Simulation summary

FeCrVSi (F-43m, cubic), neutral silicon antisite on the chromium site (Si_{Cr}), 32-atom cell, chemical potentials of the pure elements / DFT (r2SCAN) (remark: doubtful) / defect formation enthalpy ΔHf: 1.17 eV
Nb2Ti (I4/mmm, tetragonal), (100) face, 11.4 Å thick / DFT-PBEsol / work function: 3.69 eV
orthorhombic ZnCu2SiSe4, iodine on the selenium site (ISe) (site 3 of 3), 1 out of 16 / DFT-PBEsol / theoretical widest gap in the density of states around EF: 0.351 eV / theoretical energy gap between occupied and unoccupied states: 0.000 eV [expt.: undoped ZnCu2SiSe4 (wurtz-stannite, Pmn21): band gap 2.2 eV (indirect, E parallel to c, extrapolated to 0 K)]
In5N2As3 (Cm, monoclinic), carbon on the nitrogen site (CN), 1 out of 6 / DFT-PBEsol / DOS near EF (about ±0.4 eV): 0.154 states/eV per atom
Ag2Cu3Rh4 (Imm2, orthorhombic) / r2SCAN+rVV10 (remark: doubtful: it includes the strain energy of another functional's geometry) / formation energy referenced to the I4/mmm phases of Rh4Cu5 and Rh4Ag5: 33.67 meV atom⁻¹
TaGaO4 (Pnc2, orthorhombic), neutral oxygen vacancy (VO) (next to 2 Ga and 1 Ta), 24-atom cell, chemical potentials of the pure elements / GAM (remark: doubtful: it includes the strain energy of another functional's geometry) / defect formation enthalpy ΔHf: 4.35 eV
Cu3AgSr2Sb4 (P-4m2, tetragonal), neutral copper vacancy (VCu) (5-fold site), 30-atom simulation cell / DFT (r2SCAN) / DOS near EF (about ±0.4 eV): 0.346 states/eV per atom
TaNb2Al (P4/mmm), (110) surface, 7.2 Å film / DFT-PBEsol / DOS near EF (about ±0.2 eV): 1.183 states/eV per atom
Ruddlesden-Popper TiSr2O4 / hybrid DFT (HSE06) / theoretical widest gap in the density of states around EF: 3.510 eV / theoretical energy gap between occupied and unoccupied states: 3.510 eV [expt.: band gap 3.46 eV (K2MgF4-type layered perovskite, powder, diffuse reflectance spectroscopy)]
K2NaZnF6 (Fm-3m), (110) surface, 11.7 Å film / DFT (r2SCAN) / specific surface energy: 0.47 J m-2
Sn2Se3 (Pnma, orthorhombic), (001) face, 7.1 Å thick / MS1 / E_vac − E_VBM: 5.57 eV
PtIrBaO6 (P312, trigonal) / DFT-PBEsol (remark: doubtful: the moment doesn't fit the electron count, so bands are partly filled on this k-mesh) / DOS near EF (about ±0.4 eV): 0.619 states/eV per atom / spin polarization ratio near the Fermi energy: 6.96 % / maximum site-projected spin moment: 0.566 μB